Computed values

hexagonal Ba4Ta2O9 [No. 176]; r2SCAN; volume per atom 17.7 Å³/atom [lab value: volume 17.83 Å³/atom (diffraction)]
monoclinic elemental sulfur (S) [No. 12]; PBE+D3(BJ); minimum pair distance r_min around S sites 2.331 Å
ZrSiO4 [C2]; rigid-ion Morse (force field); volume per atom 24.3 Å³/atom [lab value: ZrSiO4 (I41/amd): volume 10.93 Å³/atom (diffraction)]
B2 ruthenium monoaluminide [No. 221], (001) in-plane biaxial strain of -1.2%; PBE; volume per atom 13.4 Å³/atom [lab value: unstrained RuAl (Pm-3m): volume 13.39 Å³/atom (diffraction)]
orthorhombic GeSiO4 [No. 20], under uniaxial strain of +1% in the [001] direction; HSE06@PBE; theoretical minimum direct energy gap 6.144 eV
hexagonal silicon(IV) oxide (SiO2) [No. 180], under uniaxial strain of -1% in the [0001] direction; PBEsol; volume per atom 13.8 Å³/atom [lab value: unstrained SiO2 (P6222): volume 13.23 Å³/atom (diffraction)]
tetragonal Mo5Si3 [I4/mcm]; SCAN; theoretical band-gap energy 0.00 eV [lab value: band gap 0 eV (metallic, no gap)]
monoclinic NaVO2 [No. 12]; PBEsol; formation enthalpy -2.15 eV per atom
tetragonal yttrium nickel borocarbide (YNi2B2C) [No. 139], +2% biaxial strain in (001), no Poisson relaxation; r2SCAN; DOS near E_F (about ±0.2 eV) 0.479 states/eV per atom
rhombohedral KLiNb2S6 [No. 155]; MACE-MPA-0 (machine-learned potential); formation enthalpy -0.85 eV per atom
Ge2Ga2O5 [P-3m1]; r2SCAN+rVV10; electron effective mass m* 0.83 m_0
rhombohedral carborundum (SiC) [No. 166], under uniaxial strain of -0.8% in the [11-20] direction; AM05; volume per atom 11.0 Å³/atom [lab value: unstrained SiC (R3m): volume 10.36 Å³/atom (diffraction)]
rhombohedral ScNbPS2 [No. 160]; PBE+D3(BJ); mass density 4.165 g cm⁻³; average nearest-neighbor distance 2.484 Å; lattice parameter along the a axis 3.503 Å; cell length c 26.23 Å; average S-site bond length (3 nearest neighbors) 2.474 Å
orthorhombic TaRuIrCo [No. 47]; r2SCAN (remark: doubtful: it includes the strain energy of another functional's geometry); formation enthalpy -0.35 eV per atom
orthorhombic LiGaAsCl [No. 24], +2% biaxial strain in (010), no Poisson relaxation; HSE06@PBE; theoretical band-gap energy 1.96 eV
tetragonal Re2Al [No. 139]; RPBE; DOS near E_F (about ±0.2 eV) 0.449 states/eV per atom; mean carrier speed at the Fermi energy 4.870 10⁵ m/s
Hf2TiSe6, 2D slab, +2% in-plane uniaxial strain perpendicular to the shortest lattice vector; r2SCAN; theoretical band-gap energy 0.29 eV
SnAsSe, sheet, on the lattice of GeAsSe; PBE+D3(BJ); E_vac − E_CBM 3.63 eV
orthorhombic Pb8STe7 [No. 47]; PET-OMAD-S (machine-learned potential); bulk modulus B_0 48 GPa
trigonal AlBN2 [No. 156]; PET-OMAD-S (machine-learned potential) (remark: without LO-TO splitting); highest optical phonon frequency at Γ 1141 1/cm
Ta3AlC2 [P63/mmc], +1.2% biaxial strain in the (0001) plane; PBE; DOS near E_F (about ±0.4 eV) 0.226 states/eV per atom
cubic perovskite barium metastannate; PBEsol; volume per atom 14.1 Å³/atom [lab value: volume 13.87 Å³/atom (diffraction)]
hexagonal molybdenum diboride (MoB2) [No. 194], under uniaxial strain of +1.5% in the [1-100] direction; r2SCAN; mean transverse strain ε_trans -0.264 %
CuO [P42/mnm]; PBEsol; mass density 5.662 g cm⁻³; average nearest-neighbor distance 1.898 Å; lattice parameter along the a axis 5.593 Å; cell length c 2.983 Å; average Cu-site bond length (4 nearest neighbors) 1.932 Å [lab value: CuO (C2/c): density 6.515 g/cm³ (single crystal, X-ray density, X-ray diffraction)]
Nb2AlC MAX phase, under 3 GPa; MACE-MPA-0 (machine-learned potential); volume per atom 14.5 Å³/atom
Mn3Co3S8 [R-3m]; PBE; formation enthalpy -0.54 eV per atom
tetragonal Al2Pt [No. 140]; LDA; theoretical band-gap energy 0.00 eV [lab value: Al2Pt (Fm-3m): band gap 0 eV (a metal, no gap)]
trigonal LISe (LiInSe2) [No. 156]; MACE-MPA-0 (machine-learned potential); elastic constant C44 8.96 GPa; ν_H 0.320; longitudinal wave velocity of the polycrystalline aggregate 3.250 km s⁻¹; isotropic aggregate V_S 1.672 km s⁻¹; θ_D^el 185.4 K [lab value: LiInSe2 (Pna21): Debye temperature 265 K (calorimetric, adiabatic microcalorimetry from 2 K)]
rhombohedral InAlO3 [No. 146], (0001) in-plane biaxial strain of +1.5%; HSE06@PBE; theoretical minimum direct energy gap 3.926 eV
monoclinic Hg3S2Te [No. 5], +3.6% biaxial strain in (100), no Poisson relaxation; PBE+D3(BJ); E(ε) − E(0) 10.36 meV per atom; direction-averaged in-plane stress σ_ip (positive for tension) 1.494 GPa
titanium(IV) oxide-B, (010) in-plane biaxial strain of -1.2%; Buckingham (force field); volume per atom 11.7 Å³/atom [lab value: unstrained TiO2 (P42/mnm): volume 10.40 Å³/atom (diffraction)]
mixed-valence perovskite CsAuCl3, under uniaxial strain of +1.6% in the [001] direction; PBE; volume per atom 33.3 Å³/atom [lab value: unstrained CsAuCl3 (I4/mmm): volume 30.49 Å³/atom (diffraction)]